DFT results

According to DFT (PBEsol), BaSrScAsO6 (F-43m, No. 216) has a shear modulus (VRH average) of 105.5 GPa, a Hill-averaged Young's modulus of 260.5 GPa, an elastic constant C11 of 295.4 GPa, an elastic constant C12 of 97.27 GPa and an elastic constant C44 of 110.0 GPa. At the PET-OMAD-S (machine-learned potential) level, RuSe2 (Pa-3) shows a shear modulus (VRH average) of 100.9 GPa, a Hill-averaged Young's modulus of 245.4 GPa, an elastic constant C11 of 314.3 GPa, an elastic constant C12 of 58.89 GPa, an elastic constant C44 of 86.15 GPa and a Poisson's ratio from the Hill-averaged bulk and shear moduli of 0.216. According to PET-OMAD-S (machine-learned potential), ordered Si0.5Ge0.5 (P-6m2, No. 187) has a shear modulus (VRH average) of 46.28 GPa, a Hill-averaged Young's modulus of 115.2 GPa, a relative energy vs. the sphalerite-type polymorph of 2.09 meV atom⁻¹, a Poisson's ratio from the Hill-averaged bulk and shear moduli of 0.245, an empirically estimated Vickers hardness of 6.989 GPa and a longitudinal sound velocity v_l (polycrystalline) of 5.897 km s⁻¹. According to PET-OMAD-S (machine-learned potential), Sr (Fm-3m, No. 225) has a shear modulus (VRH average) of 6.41 GPa, a Hill-averaged Young's modulus of 16.25 GPa, an elastic constant C11 of 14.97 GPa, an elastic constant C12 of 9.98 GPa, an elastic constant C44 of 11.80 GPa and a Poisson's ratio from the Hill-averaged bulk and shear moduli of 0.267. Measurements on Sr (Fm-3m) find a shear modulus of 6.08 GPa, a Young's modulus of 15.7 GPa (α (A1), 298 K), a C11 of 17 GPa (from measured phonon spectra), a C12 of 12.04 GPa (from measured phonon spectra), a C44 of 9.9 GPa (from measured phonon spectra) and a Poisson's ratio of 0.28 (α (A1), 298 K). According to PET-OMat-S (machine-learned potential), In4Ga2Sb5As (P3m1, No. 156) has a shear modulus (VRH average) of 20.13 GPa, a Hill-averaged Young's modulus of 51.67 GPa, an elastic constant C11 of 70.80 GPa, an elastic constant C12 of 28.01 GPa, an elastic constant C13 of 20.31 GPa and an elastic constant C33 of 79.02 GPa. At the PET-OMat-S (machine-learned potential) level, Cd2SnSe4 (I-42m, No. 121) shows a shear modulus (VRH average) of 12.01 GPa, a Hill-averaged Young's modulus of 30.67 GPa, an elastic constant C11 of 31.82 GPa, an elastic constant C12 of 14.31 GPa, an elastic constant C13 of 20.40 GPa and an elastic constant C33 of 35.52 GPa. At the PET-OMAD-S (machine-learned potential) level, NbAgCu4 (F-43m, No. 216) shows a shear modulus (VRH average) of 66.67 GPa, a Hill-averaged Young's modulus of 175.3 GPa, an elastic constant C11 of 222.8 GPa, an elastic constant C12 of 124.6 GPa, an elastic constant C44 of 81.78 GPa and a Poisson's ratio from the Hill-averaged bulk and shear moduli of 0.314. According to SevenNet-0 (machine-learned potential), MgHfIrAl (F-43m) has a shear modulus (VRH average) of 14.96 GPa, a Hill-averaged Young's modulus of 43.23 GPa, an elastic constant C11 of 140.1 GPa, an elastic constant C12 of 127.6 GPa, an elastic constant C44 of 26.49 GPa and a Poisson's ratio from the Hill-averaged bulk and shear moduli of 0.445. According to PET-OMat-S (machine-learned potential), Hf2ZrAu3Ag3Zn3 (Imm2, No. 44) has a shear modulus (VRH average) of 23.12 GPa, a Hill-averaged Young's modulus of 65.23 GPa, a max. Γ phonon freq. (computed cell) of 181.6 cm-1, a mixing energy relative to HfAuAgZn and ZrAuAgZn in the F-43m structure of -0.202 meV atom⁻¹, a Poisson's ratio from the Hill-averaged bulk and shear moduli of 0.410 and a longitudinal sound velocity v_l (polycrystalline) of 3.546 km s⁻¹. At the DFT (PBEsol) level, ScYTa2O8 (P2, No. 3) shows a shear modulus (VRH average) of 48.41 GPa, a Hill-averaged Young's modulus of 129.5 GPa, a Poisson's ratio from the Hill-averaged bulk and shear moduli of 0.338, a longitudinal sound velocity v_l (polycrystalline) of 5.248 km s⁻¹ and a speed of sound (shear waves, polycrystal) of 2.598 km s⁻¹. At the rVV10 level, Sn3S5Te (P31m, No. 157) shows a shear modulus (VRH average) of 17.70 GPa, a Hill-averaged Young's modulus of 45.24 GPa, an elastic constant C11 of 99.46 GPa, an elastic constant C12 of 30.74 GPa and an elastic constant C13 of 18.44 GPa. At the MACE-MPA-0 (machine-learned potential) level, Ta5Pd (Cmmm, No. 65) shows a shear modulus (VRH average) of 53.59 GPa, a Hill-averaged Young's modulus of 148.1 GPa, a Poisson's ratio from the Hill-averaged bulk and shear moduli of 0.382, a longitudinal sound velocity v_l (polycrystalline) of 4.217 km s⁻¹, a speed of sound (shear waves, polycrystal) of 1.843 km s⁻¹ and a Debye temperature from elastic wave velocities of 237.6 K. According to GFN1-xTB (tight binding), B3N2P (Imm2, No. 44) has a shear modulus (VRH average) of 230.3 GPa, a Hill-averaged Young's modulus of 538.7 GPa, a Poisson's ratio from the Hill-averaged bulk and shear moduli of 0.170, an empirically estimated Vickers hardness of 34.77 GPa and a longitudinal sound velocity v_l (polycrystalline) of 13.35 km s⁻¹. According to PET-OMAD-S (machine-learned potential), GaAl5N6 (P31m) has a shear modulus (VRH average) of 112.7 GPa, a Hill-averaged Young's modulus of 282.7 GPa, an elastic constant C11 of 357.8 GPa, an elastic constant C12 of 131.1 GPa, an elastic constant C13 of 96.10 GPa and an elastic constant C33 of 367.3 GPa. According to Stillinger-Weber (force field), CdZn3Se3Te (Cm) has a shear modulus (VRH average) of 30.31 GPa, a Hill-averaged Young's modulus of 79.02 GPa, a max. Γ phonon freq. (computed cell) of 318.7 cm-1, a Poisson's ratio from the Hill-averaged bulk and shear moduli of 0.303, a longitudinal sound velocity v_l (polycrystalline) of 4.415 km s⁻¹ and a speed of sound (shear waves, polycrystal) of 2.345 km s⁻¹. According to PET-OMat-S (machine-learned potential), InGa2SbAs2 (Cm, No. 8) has a shear modulus (VRH average) of 29.49 GPa, a Hill-averaged Young's modulus of 73.89 GPa, a Poisson's ratio from the Hill-averaged bulk and shear moduli of 0.253, an empirically estimated Vickers hardness of 4.453 GPa, a longitudinal sound velocity v_l (polycrystalline) of 4.118 km s⁻¹ and a speed of sound (shear waves, polycrystal) of 2.368 km s⁻¹. At the PET-OMAD-S (machine-learned potential) level, MoWTi2Si2Ge6 (C2) shows a shear modulus (VRH average) of 100.2 GPa, a Hill-averaged Young's modulus of 246.5 GPa, a max. Γ phonon freq. (computed cell) of 352.3 cm-1, a mixing energy relative to WTiSiGe3 and MoTiSiGe3 in the C2 structure of -0.454 meV atom⁻¹, a Poisson's ratio from the Hill-averaged bulk and shear moduli of 0.230 and a longitudinal sound velocity v_l (polycrystalline) of 5.921 km s⁻¹. At the PET-OMat-S (machine-learned potential) level, Ga2AlBSb4 (P3m1, No. 156) shows a shear modulus (VRH average) of 30.05 GPa, a Hill-averaged Young's modulus of 75.56 GPa, an elastic constant C11 of 90.23 GPa, an elastic constant C12 of 33.04 GPa, an elastic constant C13 of 25.90 GPa and an elastic constant C33 of 118.1 GPa. According to PET-MAD-S 1.6 (machine-learned potential), Cs2InP (Amm2, No. 38) has a shear modulus (VRH average) of 8.19 GPa, a Hill-averaged Young's modulus of 21.26 GPa, a Poisson's ratio from the Hill-averaged bulk and shear moduli of 0.298, a longitudinal sound velocity v_l (polycrystalline) of 2.599 km s⁻¹, a speed of sound (shear waves, polycrystal) of 1.394 km s⁻¹ and a Debye temperature from elastic wave velocities of 134.9 K. According to DFT (PBEsol), BaCN2 (C2/m, No. 12) has a shear modulus (VRH average) of 9.23 GPa, a Hill-averaged Young's modulus of 26.17 GPa, a max. Γ phonon freq. (computed cell) of 2008 cm-1, a Poisson's ratio from the Hill-averaged bulk and shear moduli of 0.417, a longitudinal sound velocity v_l (polycrystalline) of 4.186 km s⁻¹ and a speed of sound (shear waves, polycrystal) of 1.579 km s⁻¹. According to SevenNet-l3i5 (machine-learned potential), HfZr2NiRu2 (I4mm, No. 107) has a shear modulus (VRH average) of 32.50 GPa, a Hill-averaged Young's modulus of 91.76 GPa, a max. Γ phonon freq. (computed cell) of 196.9 cm-1, a Poisson's ratio from the Hill-averaged bulk and shear moduli of 0.412, a longitudinal sound velocity v_l (polycrystalline) of 4.659 km s⁻¹ and a speed of sound (shear waves, polycrystal) of 1.804 km s⁻¹. According to SevenNet-0 (machine-learned potential), Zr3Pt (Pm-3n) has a shear modulus (VRH average) of 10.92 GPa, a Hill-averaged Young's modulus of 31.81 GPa, an elastic constant C11 of 136.9 GPa, an elastic constant C12 of 114.9 GPa, an elastic constant C44 of 10.85 GPa and a Poisson's ratio from the Hill-averaged bulk and shear moduli of 0.457. According to PET-OMat-S (machine-learned potential), YRh2PtB (P4/mmm, No. 123) has a shear modulus (VRH average) of 69.43 GPa, a Hill-averaged Young's modulus of 184.5 GPa, an elastic constant C11 of 292.3 GPa, an elastic constant C12 of 128.6 GPa, an elastic constant C13 of 112.5 GPa and an elastic constant C33 of 325.8 GPa. At the MACE-MPA-0 (machine-learned potential) level, MgRuAs (P-62m, No. 189) shows a shear modulus (VRH average) of 46.70 GPa, a Hill-averaged Young's modulus of 125.4 GPa, an elastic constant C11 of 223.8 GPa, an elastic constant C12 of 107.0 GPa, an elastic constant C13 of 96.67 GPa and an elastic constant C33 of 165.1 GPa. According to DFT (PBEsol), Mg3SnSe4 (Cmmm, No. 65) has a shear modulus (VRH average) of 35.42 GPa, a Hill-averaged Young's modulus of 89.33 GPa, a Poisson's ratio from the Hill-averaged bulk and shear moduli of 0.261, a longitudinal sound velocity v_l (polycrystalline) of 4.787 km s⁻¹ and a speed of sound (shear waves, polycrystal) of 2.723 km s⁻¹. At the MACE-MPA-0 (machine-learned potential) level, HfZnNiAl (P63mc, No. 186) shows a shear modulus (VRH average) of 75.65 GPa, a Hill-averaged Young's modulus of 192.4 GPa, an elastic constant C11 of 240.0 GPa, an elastic constant C12 of 93.33 GPa, an elastic constant C13 of 82.66 GPa and an elastic constant C33 of 264.9 GPa. At the PET-MAD-S 1.6+D3(BJ) (machine-learned potential) level, Sb2S2Se (R-3m) shows a shear modulus (VRH average) of 20.20 GPa, a Hill-averaged Young's modulus of 51.18 GPa, an elastic constant C11 of 75.76 GPa, an elastic constant C12 of 24.64 GPa, an elastic constant C13 of 23.41 GPa and an elastic constant C33 of 45.37 GPa. According to PET-OMAD-S (machine-learned potential), Cu2PdZn4 (I4/mmm) has a shear modulus (VRH average) of 40.48 GPa, a Hill-averaged Young's modulus of 108.8 GPa, an elastic constant C11 of 165.9 GPa, an elastic constant C12 of 71.28 GPa, an elastic constant C13 of 109.7 GPa and an elastic constant C33 of 133.4 GPa. At the DFT (PBEsol) level, Y4As3N (Pm-3m) shows a shear modulus (VRH average) of 63.71 GPa, a Hill-averaged Young's modulus of 155.2 GPa, a max. Γ phonon freq. (computed cell) of 246.0 cm-1, a Poisson's ratio from the Hill-averaged bulk and shear moduli of 0.218, a longitudinal sound velocity v_l (polycrystalline) of 5.567 km s⁻¹ and a speed of sound (shear waves, polycrystal) of 3.342 km s⁻¹. At the PET-OMat-S (machine-learned potential) level, Fe6Co4MnNi (C2/m, No. 12) shows a shear modulus (VRH average) of 71.47 GPa, a Hill-averaged Young's modulus of 186.9 GPa, a Poisson's ratio from the Hill-averaged bulk and shear moduli of 0.308, a longitudinal sound velocity v_l (polycrystalline) of 5.560 km s⁻¹, a speed of sound (shear waves, polycrystal) of 2.931 km s⁻¹ and a Debye temperature from elastic wave velocities of 433.7 K. At the PET-OMAD-S (machine-learned potential) level, Hg3Cd3S5Se (P3m1, No. 156) shows a shear modulus (VRH average) of 14.96 GPa, a Hill-averaged Young's modulus of 41.28 GPa, an elastic constant C11 of 78.14 GPa, an elastic constant C12 of 50.24 GPa, an elastic constant C13 of 41.77 GPa and an elastic constant C33 of 91.46 GPa. According to MACE-MPA-0 (machine-learned potential), BaZrCu (P4/nmm, No. 129) (remark: doubtful: it relaxed to a cell whose proportions differ from the given one's by over 8%) has a shear modulus (VRH average) of 11.97 GPa, a Hill-averaged Young's modulus of 32.26 GPa, an elastic constant C11 of 53.14 GPa, an elastic constant C12 of 27.64 GPa, an elastic constant C13 of 32.27 GPa and an elastic constant C33 of 34.67 GPa.